First-principles data

The neutral Zn vacancy (VZn) in Zn₃InAlSe₆ (No. 146) (33-atom cell) was studied in LDA, where its theoretical maximum gap around the Fermi energy equals 0.755 eV and its theoretical gap between the highest occupied and lowest unoccupied levels equals 0.755 eV.

Within AM05, SrCaAuAsO6 (Cm) (remark: doubtful: it includes the strain energy of another functional's geometry) is found to have a mixing energy relative to Sr₂AuAsO₆ and Ca₂AuAsO₆ in the C2/m structure of 8.459 meV atom⁻¹.

Within PBEsol+D3(BJ), Mg₂Zn₈Se₂Te₅S₃ (No. 6) (remark: doubtful: it includes the strain energy of another functional's geometry) is found to have a mixing energy relative to MgZn₄SeTe₄ and MgZn₄SeS₄ in the R3m structure of 14.33 meV atom⁻¹.

Within AK13, FrK2F3 (P-3m1) is found to have a theoretical maximum gap around the Fermi energy of 8.026 eV and a theoretical gap between the highest occupied and lowest unoccupied levels of 8.026 eV.

Within HISS, the (100) surface of CoTeO₃ (cobalt tellurite) (No. 62) (12.0 Å film) (remark: not the ground state) is found to have a net magnetic moment μ of 0.60 Bohr magnetons per atom.

Mn at the Li position (MnLi) (site 2 of 2) in Cs₂Li₃GaO₄ (No. 72) (1 in 12) was studied in HSE06 (remark: doubtful: it includes the strain energy of another functional's geometry), where its substitutional energy equals 3.11 eV.

the Ba₄N₂HBr (11-20) surface (No. 166) (8.0 Å film) was studied in r2SCAN+D3(BJ)-ATM, where its electron affinity χ equals 0.99 eV.

Within LDA, Sr₂Ir₃Rh (No. 166) is found to have a DOS near EF (about ±0.4 eV) of 1.080 states/eV per atom.

the AgTlO₂ (11-20) surface (No. 166) (5.1 Å film) was studied in MGGAC, where its ionization energy equals 5.36 eV.

Within PET-MAD-S 1.6 (machine-learned potential), the RuZn₃ (100) surface (No. 139) (9.3 Å film) is found to have an E_surf of 1.78 J/m².

Within r2SCAN+SOC, the Ti₄VIr₃ (100) surface (No. 139) (4.3 Å film) (remark: doubtful) is found to have a net magnetic moment μ of 0.46 Bohr magnetons per atom.

Within r2SCAN, Bi at the Se position (BiSe) in Mg₄SeTe₃ (No. 160) (1 in 4) is found to have a substitutional energy of 3.37 eV.

A neutral Ga vacancy in In2GaN3 (C2221) (24-atom cell) was studied in sX-LDA, where its theoretical maximum gap around the Fermi energy equals 0.247 eV, its theoretical gap between the highest occupied and lowest unoccupied levels equals 0.247 eV, its total spin magnetic moment of the cell equals 3 Bohr magnetons and its highest spin moment of any atom equals 0.736 Bohr magnetons.

Within MACE-MPA-0 (machine-learned potential), the neutral N vacancy (VN) (site 2 of 2) in Ca₃CrN₃ (No. 63) (28-atom cell, from the pure elements) is found to have a ΔEf of 2.98 eV.

Within PET-OMat-S (machine-learned potential), Pt at the Ni position (PtNi) (next to 6 Au and 6 Ni) in Ni₇Au₂ (No. 162) (1 in 21) is found to have a substitutional energy of 0.11 eV.

Within PBEsol, the neutral Cr vacancy (VCr) (next to 8 Cr) in WCr₃ (No. 123) (32-atom cell) is found to have a DOS near EF (about ±0.4 eV) of 0.774 states/eV per atom, a total spin magnetic moment of the cell of 0.000 Bohr magnetons and a highest spin moment of any atom of 0.000 Bohr magnetons.

Within r2SCAN, Zn at the In position (ZnIn) in In₂GaP₂Sb (No. 119) (1 in 10) is found to have a substitutional energy of 0.17 eV.

Within HSEsol+SOC, the SrB₂C₂ (100) surface (No. 127) (13.5 Å film) is found to have a theoretical bandgap energy of 0.43 eV.

Within r2SCAN, the neutral Fe vacancy (VFe) (next to 4 Al and 4 Fe) in MnFe₂Al (No. 216) (32-atom cell) (remark: doubtful: the cell may not be fully relaxed) is found to have a total spin magnetic moment of the cell of 18.21 Bohr magnetons and a highest spin moment of any atom of 3.429 Bohr magnetons.

Within HSE06, the SrYAgSSe₂ (110) surface (No. 63) (7.8 Å film) is found to have an E_surf of 0.61 J/m².

Within r2SCAN, MgCdSeTe (No. 9) is found to have a mh* (harmonic average over directions) of 0.399 m0.

Within r2SCAN, the Cd₃Zn₂S₂Te₃ (11-20) surface (No. 160) (6.4 Å film) is found to have an E_surf of 0.25 J/m².

Within PET-OMAD-S (machine-learned potential), Rh3Sn (Pm-3m) is found to have a K0 of 220 GPa.

Within HSE06, the K₂LaO₆At (110) surface (No. 225) (9.2 Å film) is found to have a theoretical bandgap energy of 1.85 eV.

The neutral Nb vacancy (VNb) in Ti₂TaNbC₄ (No. 47) (32-atom cell) was studied in mBEEF, where its DOS near EF (about ±0.4 eV) equals 0.258 states/eV per atom.

Measurements on undoped Ga2S3 (Cc) find a band gap of 2.8 eV. C at the S position (CS) (site 3 of 3) in hexagonal gallium sesquisulfide (No. 169) (1 in 18) was studied in PBEsol, where its theoretical maximum gap around the Fermi energy equals 1.081 eV and its theoretical gap between the highest occupied and lowest unoccupied levels equals 1.081 eV.

The (10-10) surface of Mg4Au3In (R-3m) (6.8 Å film) was studied in SG4 (remark: doubtful: the cells may differ in a second way, such as a distortion that only some of them made, so their differences needn't come from the stated change), where its electron work function equals 3.80 eV.

In the lab, undoped GdBi2O4Cl (P4/mmm) shows a band gap of 2.34 eV (powder, diffuse reflectance). Within TM, Sn at the Bi position (SnBi) in GdBi₂O₄Cl (No. 123) (under -3% of biaxial strain in the (001) plane, 25% Sn) (remark: doubtful: the cell isn't fully relaxed) is found to have a theoretical maximum gap around the Fermi energy of 0.237 eV and a theoretical gap between the highest occupied and lowest unoccupied levels of 0.000 eV.

Sc₅O₂ (No. 15) was studied in optB88-vdW, where its DOS near EF (about ±0.4 eV) equals 1.094 states/eV per atom.

Hf substituting for Sc (site 2 of 2) in Sc2PbZrO6 (R3) (1 in 8) was studied in r2SCAN (remark: doubtful: the moment doesn't fit the electron count, so bands are partly filled on this k-mesh), where its total spin magnetic moment of the cell equals 0.555 Bohr magnetons and its highest spin moment of any atom equals 0.029 Bohr magnetons.

Within PBEsol+DMFT, AgCuFe₂O₄ (No. 187) is found to have a largest screened d-shell local moment in the paramagnetic phase of 4.734 Bohr magnetons and a largest instantaneous d-shell magnetic moment of 4.759 Bohr magnetons.

Within PBEsol, the Ta₅Rh₄Pd (110) surface (No. 123) (8.0 Å film) is found to have an electron work function of 4.50 eV.